Simulation summary

PBE predicts that In<sub>3</sub>B<sub>3</sub>P<sub>5</sub>As [P3m1] (under uniaxial strain of +2% in the [0001] direction, other dimensions fixed) has a density of states within about 0.4 eV of the Fermi energy of 0.134 states/eV per atom, a strain-induced change in total energy of 5.182 meV/atom and a uniaxial stress (tension positive) of 4.355 GPa.
PBE predicts that AlGaAsSb [R3m] ((0001) plane strained biaxially by -0.8%) has a perpendicular strain ε<sub>⊥</sub> along the (0001) normal of 0.393 %.
PBE predicts that SmCo4Cd2 [Fmmm] has a cell volume per atom of 17.3 Å^3/atom.
MACE-MPA-0 (machine-learned potential) gives Au3Cu3Sn5In [P3m1] a G<sub>H</sub> of 17.53 GPa, a VRH Young's modulus of 48.50 GPa, a C11 of 87.62 GPa, a C12 of 65.38 GPa, a C13 of 52.00 GPa and a C33 of 110.6 GPa.
PET-MAD-S 1.6+D3(BJ) (machine-learned potential) gives PtZrGe [F-43m] a longitudinal sound speed in the polycrystalline material of 4.660 km s⁻¹, a polycrystalline shear wave velocity of 2.310 km s⁻¹ and a Debye temperature (elastic) of 287.5 K.
PBE predicts that SnSi<sub>7</sub>C<sub>8</sub> [P3m1] ((0001) plane strained biaxially by +2.4%, remaining dimensions unchanged) has a calculated energy gap of 1.08 eV.
PBEsol gives Cu2AgAl [Fm-3m] a density of states within about 0.2 eV of the Fermi energy of 0.263 states/eV per atom, an average Fermi velocity of 12.53 10⁵ m/s, a G<sub>H</sub> of 24.22 GPa, a VRH Young's modulus of 68.66 GPa, a C11 of 139.8 GPa and a C12 of 138.4 GPa.
LDA gives SnSiO<sub>4</sub> [P321] a softest optical mode frequency at q = 0 (negative if unstable) of -105.2 cm⁻¹.
PBEsol gives CuAlTi2O6 [R3] a cell volume per atom of 9.7 Å^3/atom.
r2SCAN+rVV10 gives Al<sub>2</sub>AsSb [R3m] ((11-20) plane strained biaxially by -1%) a calculated smallest valence-to-conduction band gap at the same k-point of 0.856 eV.
LDA (VWN) gives lead zirconium oxide [Pnma] (remark: doubtful: it includes the strain energy of another functional's geometry) an energy per atom referenced to the Amm2 structure of -7.94 meV/atom.
EAM (force field) gives CuMg<sub>2</sub> [Fddd] (+2% [010] uniaxial strain) (remark: doubtful: it relaxed to a cell whose proportions differ from the given one's by over 8%) a cell volume per atom of 19.7 Å^3/atom. Measurements on unstrained CuMg2 (Fddd) find a volume of 18.22 Å³/atom (diffraction).
PET-MAD-S 1.6 (machine-learned potential) predicts that AlGa<sub>3</sub>N<sub>2</sub>As<sub>2</sub> [Cm] has a formation energy from the elements of -0.38 eV atom⁻¹.
vdW-DF-cx gives Ba2S3 [I41md] (+4.5% uniaxial strain along [001]) a hole conductivity effective mass (directional harmonic mean) of 1.415 m_e, a strain-induced change in total energy of 9.722 meV/atom and a uniaxial stress (tension positive) of 2.387 GPa.
PBEsol gives ZnMgO<sub>2</sub> [P-6m2] ((10-10) plane strained biaxially by -0.5%) a lattice constant c of 4.260 Å, a calculated density of 4.531 g/cm^3, a mean NN distance of 2.007 Å, a minimum distance from Zn to its nearest neighbors of 2.007 Å, a longest Zn–neighbour distance in the first coordination sphere of 2.130 Å and a perpendicular strain ε<sub>⊥</sub> along the (10-10) normal of 0.612 %.
PBEsol gives Cd4SSe3 [P3m1] a formation energy from the elements of -0.58 eV atom⁻¹.
PBE0 gives rubidium tin tribromide [Pm-3m] ((111) plane strained biaxially by -1%) a calculated energy gap of 2.09 eV.
PBE+D3(BJ) gives Ga<sub>5</sub>InAs<sub>6</sub> [P3m1] (under uniaxial strain of -3% in the [0001] direction, other dimensions fixed) a calculated smallest valence-to-conduction band gap at the same k-point of 0.165 eV.
BLYP gives InPt<sub>3</sub> [Pm-3m] (using the Pt<sub>3</sub>Ag cell parameters) a bulk modulus B<sub>0</sub> of 201 GPa.
rev-vdW-DF2 predicts that HfSnVSe<sub>6</sub> [P3m1] has a density of states within about 0.2 eV of the Fermi energy of 0.347 states/eV per atom, a DOS spin polarization near E<sub>F</sub> of 66.06 % and a largest on-site spin moment of 1.316 Bohr magnetons.
PBE0@PBE gives chalcopyrite AGS [I-42d] ((001) plane strained biaxially by +3%) a calculated smallest valence-to-conduction band gap at the same k-point of 2.652 eV. Measurements on unstrained AgGaS2 (I-42d) find a band gap of 2.56 eV.
r2SCAN predicts that LuNbO4 [P2/c] (+1.5% biaxial strain in the (001) plane) has a strain-induced change in total energy of 4.069 meV/atom and a direction-averaged in-plane stress σ<sub>ip</sub> (positive for tension) of 3.983 GPa.
LDA predicts that TiSn2S6 [P-3m1] (-2.4% biaxial strain in the (0001) plane) (remark: doubtful: the gap is so narrow that the bands may be inverted) has a hole conductivity effective mass (directional harmonic mean) of 0.200 m_e.
GFN1-xTB (tight binding) predicts that AgCuBr2 [R3m] (+2.25% uniaxial strain along [0001]) has a calculated smallest valence-to-conduction band gap at the same k-point of 2.050 eV.